At the r2SCAN+D4 level, a P dopant on an O site in stishovite (silica) in P4₂/mnm (under -3.6% of biaxial strain in the (001) plane, 1 in 16) shows a net spin moment of the cell of 1 μB and a largest spin moment on one atom of 0.421 μB.
According to PBE, a neutral Ti vacancy (site 2 of 2) in Hf2Ti2NbN5 in Cm (30-atom cell) has a density of states within about 0.4 eV of the Fermi level of 0.327 states/eV per atom.
At the PBE level, a neutral Zn-on-Si antisite defect in ZnCdSiO₄ in I2₁2₁2₁ (28-atom cell, from the pure elements) (remark: doubtful: it includes the strain energy of another functional's geometry) shows a defect formation energy of 7.88 eV.
According to r2SCAN+D3(BJ), a sheet of Ga2SeS in R3m (3 layers) (remark: doubtful) has an ionization potential of 6.09 eV.
At the r2SCAN level, a (010) slab of cesium barium iodide (CsBaI₃) in Pnma (5.2 Å film) shows a mean distance to the nearest neighbour of 3.446 Å, a distance between the film's outermost nuclei of 5.814 Å and a shortest distance between two atoms of 3.312 Å.
At the HSE06 level, strontium hafnium zirconium oxide (Sr₂HfZrO₆) in I4/m shows a calculated band gap of 5.59 eV.
At the PBE+D3(BJ) level, a Br dopant on a Se site (site 3 of 3) in Sn₄S₅Se₃ in P3m1 (16.7% Br) shows a calculated gap between filled and empty levels of 0.000 eV.
At the r2SCAN level, a (112̄0) slab of intermetallic NiCu₃ in R3̄m (6.2 Å film) shows a work function of 4.44 eV.
At the PBE level, a neutral Hf vacancy (site 1 of 2) in hafnium zirconium oxide (Hf₃ZrO₈) in I4̄2m (24-atom cell) shows a mean outward shift of the defect site's first shell of neighbours of 0.129 Å and a largest shift of a host atom of 0.184 Å.
According to MACE-MPA-0+D3(BJ) (machine-learned potential), MgZnO2 in R-3m has an energy of formation of -2.22 eV per atom.
According to PBEsol, a (110) slab of Cu (copper) (about 8 Å thick) has a work function of 4.54 eV.
According to PBE, indium aluminum phosphide (In₄AlP₅) in I4̄ has a lattice constant a of 9.267 Å, a lattice constant c of 5.866 Å, a density of 4.226 g/cm³, a mean distance to the nearest neighbour of 2.481 Å and a shortest distance between two atoms of 2.395 Å.
According to PBE, a (001) slab of platinum germanide (Pt₂Ge₃) in Pnma (9.3 Å film) has a work function of 4.61 eV.
According to PBEsol, Zn substituting for Si (site 1 of 5) in W4GeSi7 in Amm2 (1 in 21) has a density of states within about 0.4 eV of the Fermi level of 0.222 states/eV per atom.
According to SevenNet-0 (machine-learned potential), indium gallium aluminum nitride (InGa₂Al₂N₅) in Cm has an energy of formation of -0.74 eV per atom.
At the PBE+D3(BJ) level, a neutral Ga vacancy (site 2 of 3) in indium gallium sulfide (InGa₃S₄) in P3m1 (32-atom cell) (remark: doubtful: the moment doesn't fit the electron count, so bands are partly filled on this k-mesh) shows a net spin moment of the cell of 0.562 μB and a largest spin moment on one atom of 0.050 μB.
At the PBEsol level, a neutral In-on-Al antisite defect in cadmium indium aluminum oxide (CdInAlO₄) in R3m (28-atom cell) shows a mean outward shift of the defect site's first shell of neighbours of 0.186 Å and a largest shift of a host atom of 0.316 Å.
At the r2SCAN level, the (010) surface of CdSb in Pbca (12.4 Å film) shows an electron affinity of 3.88 eV.
According to PW91, α-cobalt has a calculated band gap of 0.00 eV. Experiment gives it a band gap of 0 eV (a metal, no gap).
At the LDA+U level, β-manganese pyrovanadate in C2/m (remark: not the ground state) shows a calculated band gap of 0.71 eV. As measured, it has a band gap of 1.75 eV (beta, monoclinic thortveitite-like, powder, UV-vis diffuse reflectance).
According to PET-OMAD-S+D3(BJ) (machine-learned potential), a sheet of BiSbTe3 in R3m (2 layers) has a cleavage energy of 0.76 J/m².
At the r2SCAN level, Cu4ZrPd3 in Im-3m (remark: doubtful: it includes the strain energy of another functional's geometry) shows an energy of formation of -0.15 eV per atom.
According to PBE, a (010) slab of strontium phosphide (Sr₃P₄) in Fdd2 (8.6 Å film) (remark: doubtful: it includes the strain energy of another functional's geometry) has a surface energy of 0.53 J/m².
At the LDA level, a (100) slab of intermetallic CoPd₃Ni₂ in C2/m (6.4 Å film) shows a work function of 5.41 eV.